Calculated properties

| Compound | Symmetry | System | expt. | Method | Remark | Result |
|---|---|---|---|---|---|---|
| CdI2-type PtSe2 | - | cell parameters taken from PtS2 | - | r2SCAN+D3(BJ) | - | min. optical phonon freq. at Γ (imag. as negative) 184.1 cm^-1 |
| anatase TiO2 | - | biaxially strained by -1% in the (001) plane | - | GFN1-xTB (tight binding) | - | elastic strain energy 1.380 meV per atom; average in-plane normal stress (+ tensile, − compressive) -2.167 GPa |
| orthorhombic Co11Rh | Pmm2, No. 25 | - | - | PBEsol | - | enthalpy of formation 0.0 eV per atom |
| Al5P2As2Sb | Imm2 | - | - | GFN1-xTB (tight binding) | - | min. optical phonon freq. at Γ (imag. as negative) -30.45 cm^-1 |
| Cd3Be3S5Se | P3m1 | +1% uniaxial strain along [0001] | - | PBEsol | - | electron band mass 0.22 m0 |
| cubic Ca3GeS | Pm-3m, No. 221 | - | - | PBEsol | - | atomic volume 28 Å³ per atom |
| rhombohedral Pb3Ba | R-3m, No. 166 | - | - | PBE+D3(BJ) | - | atomic volume 34 Å³ per atom |
| NaMnBi | P4/nmm | - | - | r2SCAN | - | net spin moment 0.0 μB/atom |
| cubic LaSc3N | Pm-3m, No. 221 | - | - | LDA | - | atomic volume 19 Å³ per atom |
| trigonal AlB2P2As | P3m1, No. 156 | biaxially strained by +3% in the (10-10) plane | - | r2SCAN | - | atomic volume 16 Å³ per atom |
| rhombohedral ordered Sc0.75Al0.25N | R-3m, No. 166 | biaxially strained by +1.5% in the (10-10) plane | - | PBE | - | elastic strain energy 6.692 meV per atom; average in-plane normal stress (+ tensile, − compressive) 6.473 GPa |
| GdGa2AlO6 | R3 | - | - | MACE-MPA-0 (machine-learned potential) | - | min. optical phonon freq. at Γ (imag. as negative) 125.8 cm^-1 |
| monoclinic ZrO2 | P2_1/c, No. 14 | +1.5% uniaxial strain parallel to [010] | - | PBE | - | electron band mass 1.26 m0 |
| In2GaAlAs4 | R3m | -2.25% uniaxial strain along [0001] | - | PBEsol+D3 | - | atomic volume 25 Å³ per atom |
| rhombohedral ordered CaZr0.5Hf0.5O3 | R3m, No. 160 | - | - | PBE | - | directional harmonic mean hole mass ⟨1/m_h*⟩⁻¹ 1.530 m0; total-energy difference E − E_P4/mmm -44.55 meV per atom |
| InTe | R3m | - | InTe (Fm-3m): volume 29.22 Å³/atom (diffraction) | LDA | - | atomic volume 34 Å³ per atom |
| rhombohedral Cu2S | R-3m, No. 166 | - | - | PBEsol | - | min. optical phonon freq. at Γ (imag. as negative) -45.47 cm^-1 |
| maricite-type VAgMgO4 | - | - | - | r2SCAN | - | net spin moment 0.0 μB/atom |
| tetragonal ordered In0.5Sc0.25Al0.25N | I-42m, No. 121 | - | - | PBE | - | atomic volume 14 Å³ per atom |
| Ba2FeTaO6 | P4/mmm | +2.4% uniaxial strain along [100], other dimensions held | - | PBE | not the ground state | average nearest-neighbor distance 2.173 Å; shortest Ba–neighbor distance in the first coordination shell 2.805 Å; largest Ba–ligand distance in the first coordination shell 3.106 Å |
| hcp Hf | P6_3/mmc, No. 194 | - | - | AM05 | - | near-Fermi-level density of states (DOS, window half-width ≈ 0.2 eV) 0.790 states/eV per atom |
| ordered GaTe0.25Se0.25S0.5 | - | 2D sheet | - | r2SCAN | - | directional harmonic mean hole mass ⟨1/m_h*⟩⁻¹ 0.214 m0 |
| KYPdO3 | Imm2 | - | - | PBEsol | - | atomic volume 14 Å³ per atom |
| orthorhombic PtPdGe2 | Pmc2_1, No. 26 | - | - | MACE-MPA-0 (machine-learned potential) | - | atomic volume 17 Å³ per atom |
| tetragonal YGdSi4 | I-4m2, No. 119 | - | - | PBEsol | - | lattice parameter along the a axis 3.952 Å; cell length c 14.42 Å; volumetric mass density 5.287 g/cm3; average nearest-neighbor distance 2.565 Å; shortest Y–neighbor distance in the first coordination shell 3.034 Å; largest Y–ligand distance in the first coordination shell 3.119 Å |
| tetragonal NiNd2O4 | I4/mmm, No. 139 | - | - | HSE06 | - | net spin moment 0.9 μB/atom |
| LiLaBi2O7 | I-4m2 | - | - | LDA | - | atomic volume 14 Å³ per atom |
| trigonal SnSi2C3 | P3m1, No. 156 | - | - | rev-vdW-DF2 | - | atomic volume 13 Å³ per atom |
| Ba3Sn2O7 | I4/mmm | - | - | r2SCAN | - | min. optical phonon freq. at Γ (imag. as negative) 73.47 cm^-1 |
| trigonal Al6NiCoRu | P-3m1, No. 164 | - | - | r2SCAN | - | near-Fermi-level density of states (DOS, window half-width ≈ 0.4 eV) 0.493 states/eV per atom |
| trigonal CoBr2 | P-3m1, No. 164 | - | - | r2SCAN+rVV10 | - | atomic volume 24 Å³ per atom |
| orthorhombic ordered Hg0.5Mg0.5Se0.25S0.25Te0.5 | Pmm2, No. 25 | - | - | HSE06+D3(BJ) | - | calculated smallest direct gap 1.331 eV |